When CaNiO3 (space group No. 63) is calculated with r²SCAN, the mean atomic volume is 9.9 Å³/atom.

We ran r²SCAN+U on V2O3F (space group No. 63) and found that its mean atomic volume is 10.6 Å³/atom.

We ran r²SCAN+rVV10 on MgSiTe5 (space group No. 82) and found that its mean atomic volume is 32.0 Å³/atom.

We ran r²SCAN on Mn5Ga2Al (space group I4/mmm) and found that its mean atomic volume is 14.0 Å³/atom.

When Li2CoGa (space group No. 119) is calculated with r²SCAN, the mean atomic volume is 13.1 Å³/atom.

When Cd2GeTe4 (space group No. 82) is calculated with r²SCAN+rVV10, the mean atomic volume is 32.8 Å³/atom.

We ran r²SCAN on CsGaP (space group No. 132) and found that its mean atomic volume is 47.9 Å³/atom.

We ran r²SCAN on BaRu2Sb2 (space group No. 139) and found that its mean atomic volume is 24.6 Å³/atom.

We ran r²SCAN on LiMn3AsTe3 (space group No. 160) and found that its mean atomic volume is 28.8 Å³/atom.

We ran HSE06+D3 on trifluorosulfonium tetrafluoroborate (space group No. 121) and found that its mean atomic volume is 21.1 Å³/atom. Experimentally, (SF3)(BF4) (Pnma) has a volume of 13.77 Å³/atom (diffraction).

When KCd4ScTe6 (space group No. 164) is calculated with r²SCAN, the mean atomic volume is 34.6 Å³/atom.

We ran r²SCAN on cadmium silicon phosphide (space group No. 122) and found that its mean atomic volume is 21.2 Å³/atom.

We ran r²SCAN+rVV10 on KNaSn2Cl6 (space group No. 146) and found that its mean atomic volume is 29.9 Å³/atom.

We ran r²SCAN on tin monoselenide (space group No. 198) and found that its mean atomic volume is 29.4 Å³/atom. In the lab, SnSe (Fm-3m) shows a volume of 27.27 Å³/atom (diffraction).

We ran r²SCAN on La3YO6 (space group No. 148) and found that its mean atomic volume is 17.5 Å³/atom.

We ran r²SCAN+rVV10 on MgCdZnP2 (space group P3m1) and found that its mean atomic volume is 19.6 Å³/atom.

We ran r²SCANh on K2AgAuS2 (space group No. 14) and found that its mean atomic volume is 31.4 Å³/atom.

We ran r²SCAN on SrAlSn (space group No. 44) and found that its mean atomic volume is 28.8 Å³/atom.

We ran r²SCAN on BaNi3P8 (space group Cmcm) and found that its mean atomic volume is 17.9 Å³/atom.

We ran PBEsol on AlZr4N3 (space group No. 194) and found that its mean atomic volume is 13.9 Å³/atom.

When LaNdAl2O6 (space group No. 155) is calculated with HSE06, the mean atomic volume is 10.7 Å³/atom.

When GeSiTe3 (space group No. 148) is calculated with r²SCAN+rVV10, the mean atomic volume is 33.3 Å³/atom.

When GeSiS4 (space group No. 115) is calculated with r²SCAN+rVV10, the mean atomic volume is 21.5 Å³/atom.

We ran r²SCAN on CaYIr3Pt (space group No. 160) and found that its mean atomic volume is 18.0 Å³/atom.

When Li4RhH4 (space group I4/m) is calculated with r²SCAN, the mean atomic volume is 8.8 Å³/atom. In the lab, it shows a volume of 9.18 Å³/atom (diffraction).

We ran r²SCANh on NaTaNb2O5F6 (space group No. 15) and found that its mean atomic volume is 15.2 Å³/atom.

We ran PBEsol on LaTe (space group P-6m2) and found that its mean atomic volume is 32.9 Å³/atom. Measurements on LaTe (Fm-3m) find a volume of 33.32 Å³/atom (diffraction).

When Ba3GaN3 (space group No. 14) is calculated with HSEsol, the mean atomic volume is 19.2 Å³/atom.

When Cs2LiTaO4 (space group No. 36) is calculated with r²SCAN, the mean atomic volume is 20.5 Å³/atom.

When CaPt2O5 (space group No. 63) is calculated with HSE06, the mean atomic volume is 11.9 Å³/atom.

We ran PBEsol on HoScZn (space group No. 62) and found that its mean atomic volume is 22.1 Å³/atom.

When Bi4Ru3IrO14 (space group No. 166) is calculated with r²SCAN, the mean atomic volume is 12.5 Å³/atom.